Computed values

- rhombohedral BIn4P4Sb [R3m], at 3 GPa: PBEsol volume 23.2 Å³/atom
- rhombohedral BaPdZn2 [R3m]: HSE06 volume 25.0 Å³/atom
- tetragonal B2NSb [I-42d]: PBEsol volume 10.8 Å³/atom
- tetragonal Mg5O6Zn [P-4m2]: PBEsol volume 14.5 Å³/atom
- IrPdNi2Si2 [P4mm]: SevenNet-l3i5 (machine-learned potential) volume 12.7 Å³/atom
- rhombohedral Cl6CuNa2Sn [R3]: vdW-DF2 volume 25.6 Å³/atom
- monoclinic ordered CdSe0.5S0.5 [C2/m]: r2SCAN volume 21.6 Å³/atom
- orthorhombic ClLiO2 [Cmcm], at 3 GPa: PET-OMat-S+D3(BJ) (machine-learned potential) volume 12.1 Å³/atom [observed: ClLiO2 (P42/ncm) at ambient pressure: volume = 14.35 Å³/atom (293 K, diffraction)]
- trigonal Hf2S2Se4Sn [P3m1]: HSE06+D3(BJ) volume 23.1 Å³/atom
- VWRhPd [Pmmm]: r2SCAN volume 14.2 Å³/atom
- orthorhombic Cu2S3Si [Cmc21], -1% uniaxial strain along [100]: LDA volume 16.6 Å³/atom
- CuZnI3Br [P1]: r2SCAN+D3(BJ) volume 33.3 Å³/atom
- monoclinic Al4As4Ga4P3Sb [Pm]: r2SCAN volume 22.6 Å³/atom
- orthorhombic Br3I2NbRb2Se [Fmm2]: r2SCAN volume 36.4 Å³/atom
- SrMgGa2 [Fm-3m]: mBEEF volume 24.4 Å³/atom
- rhombohedral BeCdMg2S4 [R3m]: r2SCAN volume 21.2 Å³/atom